Computed values

When a (11-20) slab of AuPdSn2 (about 8 Å thick, with indium in place of the outermost tin) is calculated with DFT-PBEsol, the electron work function is 4.28 eV.
We ran DFT-PBEsol on a Nb atom occupying a Ti lattice site in monoclinic TiPdSi2 in P2_1/m, no. 11 (25% Nb-doped) (remark: doubtful: the average over energy may be far from the value at the Fermi level itself, and can even change the other way) and found that its density of states within about 0.4 eV of the Fermi energy is 0.400 states/eV per atom.
When the monoclinic ordered Hf0.5Zr0.5O2(010) surface in P2_1/m, no. 11 (7.1-Å-thick slab) is calculated with DFT-PBEsol, the conduction band minimum below the vacuum level is 2.36 eV.
We ran DFT-PBE on the cubic SnTe(001) surface (19.2-Å-thick slab) and found that its surface energy σ is 0.13 J/m2.
We ran DFT-PBE on hexagonal WPb2 in P6_222, no. 180 and found that its unit cell dimension a is 5.575 angstrom, its unit-cell parameter c is 7.625 angstrom, its mass density is 14.52 g/cm³, its avg. NN distance rNN is 2.994 angstrom and its minimum distance between any two atoms is 2.994 angstrom.
We ran DFT-PBEsol on the orthorhombic Ta2O5(010) surface in Cmmm, no. 65 (19.7-Å-thick slab) and found that its conduction band minimum below the vacuum level is 4.80 eV. Experiment gives Ta2O5 (phase not stated) an electron affinity of 3.3 eV.
When an atomically thin sheet of trigonal ZrSSe in P-3m1, no. 164 (4 ML) is calculated with PBE+D3(BJ), the conduction band minimum below the vacuum level is 5.27 eV.
We ran DFT (LDA) on a neutral Hf vacancy (site 1 of 3) in Hf3TiN4 in Pmm2 (32-atom cell) and found that its density of states within about 0.4 eV of the Fermi energy is 0.296 states/eV per atom.
When the (0001) surface of hcp Mg in P63/mmc (20.6 Å film) is calculated with DFT-PBE, the calculated bandgap is 0.00 eV. In experiments on bulk Mg (P63/mmc), the band gap is 0 eV (a metal, no gap).
When the monoclinic Co3Pd4(100) surface in C2/m, no. 12 (5.2-Å-thick slab) is calculated with DFT-PBEsol, the net spin moment is 1.06 Bohr magnetons per atom.
When Sn2Ge7Si3 in P3m1 is calculated with DFT-HSE06 (remark: doubtful: the step to a band edge, which was taken from another method's bands, may not hold here), the calculated E_LUMO − E_HOMO is 0.000 eV.
When tetragonal HfZr3Si4Se2S2 in I4mm, no. 107 is calculated with PET-OMAD-S (machine-learned potential), the modulus of rigidity (Hill average) is 76.95 GPa, the Young's modulus E in the Hill approximation is 190.2 GPa, the highest Gamma-point phonon wavenumber of the calculated cell is 376.8 cm^-1, the ΔH_mix relative to Zr2Si2SeS (P4mm) and Hf2Si2SeS (P4mm) is 0.597 meV per atom, the Poisson's ratio νH in the Hill approximation is 0.236 and the vL (polycrystal) is 5.928 km s⁻¹.
We ran MACE-MPA-0 (machine-learned potential) on a neutral N vacancy (next to 2 Ga, 1 Sc and 1 Y) in ScGaYAlN4 in Pm (32-atom cell, from the pure elements) and found that its formation energy is 2.53 eV.
We ran DFT-r2SCAN on zinc-blende SiGe in F-43m and found that its modulus of rigidity (Hill average) is 65.52 GPa, its Young's modulus E in the Hill approximation is 156.6 GPa, its Poisson's ratio νH in the Hill approximation is 0.195, its vL (polycrystal) is 6.641 km s⁻¹, its polycrystalline transverse sound velocity is 4.088 km s⁻¹ and its θD from the mean sound velocity is 484.2 K.
When the (100) surface of Ni4As3Bi in Imm2 (7.3 Å film) is calculated with DFT-r2SCAN, the density of states within about 0.2 eV of the Fermi energy is 0.531 states/eV per atom.
When the orthorhombic ordered Ga0.5Al0.5P(010) surface in Pmc2_1, no. 26 (20.0-Å-thick slab) is calculated with revPBE+D3(BJ) (remark: doubtful: it includes the strain energy of another functional's geometry), the surface energy σ is 1.23 J/m2.
When monoclinic InGa4P3As2 in Cm, no. 8 is calculated with DFT (LDA), the directionally averaged hole effective mass (harmonic mean) is 0.115 mₑ.
When a B atom occupying a C lattice site in 211 MAX phase Zr2AlC (12.5% B-doped) is calculated with DFT-r2SCAN (remark: doubtful: the average over energy may be far from the value at the Fermi level itself, and can even change the other way), the density of states within about 0.4 eV of the Fermi energy is 0.376 states/eV per atom.
When the FeSi-type PtAl(110) surface (6.9-Å-thick slab) is calculated with DFT-PBEsol, the avg. NN distance rNN is 2.501 angstrom, the film thickness measured between the outermost atomic centers is 6.084 angstrom and the minimum distance between any two atoms is 2.491 angstrom.
When ZrTiN2 in R-3m is calculated with DFT-PBE, the density of states within about 0.4 eV of the Fermi energy is 0.383 states/eV per atom.
We ran PET-OMat-S (machine-learned potential) on the hexagonal ZrSiC2(10-10) surface in P6_3mc, no. 186 (11.4-Å-thick slab) and found that its surface energy σ is 0.74 J/m2.
We ran DFT (LDA) on Ga substituting for Sn in ZrSn3S8 in R-3m (8.33% Ga) and found that its calculated maximum gap around the Fermi energy is 0.429 eV and its calculated E_LUMO − E_HOMO is 0.000 eV.
We ran rev-vdW-DF2 on neutral interstitial Mo in hexagonal MoSeTe in P-6m2, no. 187 (24-atom supercell at -0.75% (0001) epitaxial strain) and found that its largest displacement of a host atom is 1.097 angstrom.
We ran DFT-PBE on the monoclinic RuNiGeSi(001) surface in P2_1, no. 4 (4.8-Å-thick slab) and found that its surface energy σ is 1.51 J/m2.
When the (010) surface of ZrTiSi2 in Pmc21 (5.1 Å film) is calculated with SevenNet-0 (machine-learned potential), the surface energy σ is 1.93 J/m2.
When an atomically thin sheet of hexagonal BP in P6_3/mmc, no. 194 (1L) is calculated with rev-vdW-DF2, the calculated bandgap is 0.93 eV. Experiment gives bulk BP (F-43m) a band gap of 2.0 eV (300 K).
We ran DFT-PBE on tetragonal CaNi2Si2 in I4/mmm, no. 139 and found that its E_form is -0.64 eV atom⁻¹.
We ran MACE-MPA-0+D3(BJ) (machine-learned potential) on the (010) surface of K3Na2Cl5 in Immm (6.1 Å film) and found that its surface energy σ is 0.25 J/m2.
We ran DFT-PBE on the trigonal ordered Mg0.5Zn0.5O(11-20) surface in P3m1, no. 156 (4.9-Å-thick slab) and found that its IP is 5.69 eV.
When a neutral Hf vacancy defect (site 1 of 3) in monoclinic Hf2CN in C2/m, no. 12 (24-atom supercell, referenced to the pure elements) is calculated with DFT-PBE, the formation energy is 5.95 eV.
When the rhombohedral SnHfGe2(11-20) surface in R3m, no. 160 (8.7-Å-thick slab) is calculated with DFT-PBE (remark: doubtful: the cells may differ in a second way, such as a distortion that only some of them made, so their differences needn't come from the stated change), the avg. NN distance rNN is 2.729 angstrom, the film thickness measured between the outermost atomic centers is 4.635 angstrom and the minimum distance between any two atoms is 2.560 angstrom.
We ran AM05 on tetragonal TaNbP2O10 in P4mm, no. 99 (remark: doubtful: it includes the strain energy of another functional's geometry) and found that its ΔH_mix relative to TaPO5 (P4/nmm) and NbPO5 (P4/nmm) is 0.875 meV per atom.